Calculated properties

Q: What does WC give for cubic ordered Cs$_{0.75}$K$_{0.25}$ (space group Fm-3m) (remark: doubtful: the pseudopotential, basis or grid may have caused an error)?
A: The D(E) averaged from about 0.4 eV below to about 0.4 eV above E$_F$ is 0.805 states/eV per atom and the enthalpy of mixing ΔH$_{mix}$ with respect to pure Im-3m cesium and Im-3m potassium is -13.63 meV per atom.

Q: What does r2SCAN meta-GGA give for the (11-20) surface of NiAs-type NiBi (space group P63/mmc) (10.3 Å film)?
A: The avg. NN distance r$_{NN}$ is 2.607 Å, the extent of the slab's atomic coordinates along the surface normal is 8.257 Å and the shortest interatomic contact is 2.551 Å.

Q: What does HSE06 hybrid DFT give for the (010) surface of Ga3AlN3P (space group Cm) (5.0 Å film)?
A: The computed bandgap is 2.4 eV.

Q: What does rev-vdW-DF2 give for a nanosheet of beta-H$_2$CoO$_2$ (2 layers)?
A: The total magnetic moment per atom is 0.6 μ_B/atom.

Q: What does PBE+D3 give for a (0001) slab of lonsdaleite (carbon) (12.5 Å film, hydrogen-capped)?
A: The ionization energy is 3.1 eV.

Task: estimate the r2SCAN meta-GGA result for a (11-20) slab of trigonal CaZn$_2$P$_2$ (space group P-3m1) (6.0 Å film).
Answer: avg. NN distance r$_{NN}$ 2.476 Å, extent of the slab's atomic coordinates along the surface normal 4.235 Å and shortest interatomic contact 2.367 Å

Q: What does rSCAN give for the (110) surface of MgTe (space group F-43m) (11.5 Å film)?
A: The electron affinity χ is 3.3 eV.

Q: What does DFT (PBE) give for a neutral vacancy on the S sublattice (V$_\text{S}$) in orthorhombic BiSI (bismuth sulfide iodide) (space group Pnma) (24-atom cell)?
A: The average outward movement of the atoms coordinating the defect site is -0.134 Å and the maximum change in position of a host atom is 0.493 Å.

Task: estimate the HSE06@PBE result for a (10-10) slab of trigonal NaLi$_2$H$_3$ (space group P-3m1) (7.9 Å film).
Answer: ionization energy 4.2 eV

Task: estimate the r²SCAN+rVV10 result for cubic MoRuSi (space group F-43m) (remark: doubtful: it includes the strain energy of another functional's geometry).
Answer: ΔH$_f$ -0.3 eV per atom

Q: What does PBE0@PBE give for the (11-20) surface of LiBC (space group P63/mmc) (6.9 Å film)?
A: The ionization energy is 5.1 eV.

Q: What does rigid-ion Morse (force field) give for trigonal BaSr$_2$Sn$_3$O$_9$ (space group P-3m1)?
A: The Voigt–Reuss–Hill shear modulus is 92.13 GPa, the VRH Young's modulus is 230.6 GPa, the C$_{11}$ is 277.9 GPa, the C$_{12}$ is 92.96 GPa, the C$_{13}$ is 93.46 GPa and the C$_{33}$ is 275.7 GPa.

Task: estimate the DFT (PBE) result for a (100) slab of orthorhombic platinum silicide (5.7 Å film).
Answer: avg. NN distance r$_{NN}$ 2.390 Å, extent of the slab's atomic coordinates along the surface normal 4.610 Å and shortest interatomic contact 2.372 Å

Task: estimate the r2SCAN meta-GGA result for the (110) surface of VWSi4 (space group C2/m) (11.7 Å film).
Answer: avg. NN distance r$_{NN}$ 2.520 Å, extent of the slab's atomic coordinates along the surface normal 10.56 Å and shortest interatomic contact 2.456 Å

Task: estimate the DFT (PBEsol) result for a Zn-for-Cu substitution (Zn$_\text{Cu}$) (site 1 of 2) in tetragonal Cu$_3$AsSe$_4$ (space group I-42m) (1 in 12).
Answer: D(E) averaged from about 0.4 eV below to about 0.4 eV above E$_F$ 0.388 states/eV per atom

Task: estimate the r2SCAN meta-GGA result for a neutral P-on-Hf antisite in TiP-type HfP (space group P63/mmc) (32-atom cell, Hf-rich).
Answer: formation energy E$_f$ 7.0 eV

Task: estimate the DFT (PBEsol) result for a (010) slab of orthorhombic CoNiB$_2$ (space group Amm2) (5.7 Å film).
Answer: avg. NN distance r$_{NN}$ 1.903 Å, extent of the slab's atomic coordinates along the surface normal 4.174 Å and shortest interatomic contact 1.747 Å

Q: What does r²SCAN+D4 give for a (10-10) slab of trigonal In$_6$AsP$_2$Sb$_3$ (space group P31m) (20.1 Å film)?
A: The ionization energy is 4.7 eV.

Task: estimate the r2SCAN meta-GGA result for a neutral vacancy on the P sublattice (V$_\text{P}$) (site 3 of 5) in monoclinic In$_3$Ga$_4$P$_5$As$_2$ (space group Cm) (28-atom cell).
Answer: average outward movement of the atoms coordinating the defect site -0.180 Å and maximum change in position of a host atom 0.470 Å

Q: What does PET-OMat-S (machine-learned potential) give for δ-Ni$_3$Sb?
A: The V/N is 13 Å³/atom.
As measured, Ni3Sb (Pmmn) has a volume of 13.02 Å³/atom (diffraction).

Q: What does WC give for rhombohedral CuIrO$_3$ (space group R-3c)?
A: The D(E) averaged from about 0.4 eV below to about 0.4 eV above E$_F$ is 0.754 states/eV per atom.

Q: What does r2SCAN meta-GGA give for a (100) slab of orthorhombic Hf$_2$Al$_3$ (space group Fdd2) (9.5 Å film)?
A: The work function Φ is 4.0 eV.

Task: estimate the DFT (PBEsol) result for the (100) surface of InBi (space group P4/nmm) (7.3 Å film) (remark: doubtful).
Answer: D(E) averaged from about 0.2 eV below to about 0.2 eV above E$_F$ 0.507 states/eV per atom

Task: estimate the WC result for the (101) surface of RhPb2 (space group I4/mcm) (11.0 Å film).
Answer: work function Φ 4.1 eV

Q: What does r2SCAN meta-GGA give for the neutral H interstitial (H$_\text{i}$) in B1 yttrium monoselenide (32-atom cell)?
A: The maximum change in position of a host atom is 0.228 Å.

Q: What does DFT (PBEsol) give for cubic Li$_4$Ag$_8$ZnGa$_3$ (space group Pm-3m)?
A: The V/N is 15 Å³/atom.

Q: What does WC give for the (110) surface of CdO (space group Fm-3m) (10.0 Å film) (remark: doubtful)?
A: The D(E) averaged from about 0.2 eV below to about 0.2 eV above E$_F$ is 0.123 states/eV per atom.

Task: estimate the PBE+D3 result for a N-for-O substitution (N$_\text{O}$) (site 2 of 3) in thortveitite-type indium disilicate (7.14% N).
Answer: total magnetic moment per cell 1 μB and largest on-site spin moment 0.736 μB

Task: estimate the DFT (PBE) result for a (001) slab of B27-titanium monoboride (9.1 Å film).
Answer: D(E) averaged from about 0.2 eV below to about 0.2 eV above E$_F$ 0.737 states/eV per atom

Task: estimate the DFT (PBE) result for the (100) surface of FeCo2Ni2 (space group C2/m) (3.5 Å film).
Answer: D(E) averaged from about 0.2 eV below to about 0.2 eV above E$_F$ 1.338 states/eV per atom, spin polarisation near the Fermi level -75.43 % and largest on-site spin moment 2.813 μB

Q: What does DFT (PBE) give for a (100) slab of tetragonal Sr$_2$TiNbO$_6$ (space group I4/m) (5.6 Å film)?
A: The surface energy σ is 1.0 J/m².

Q: What does TPSS give for a sheet of Mg2SnBr6 (space group C2/m) (2 layers)?
A: The computed bandgap is 2.9 eV.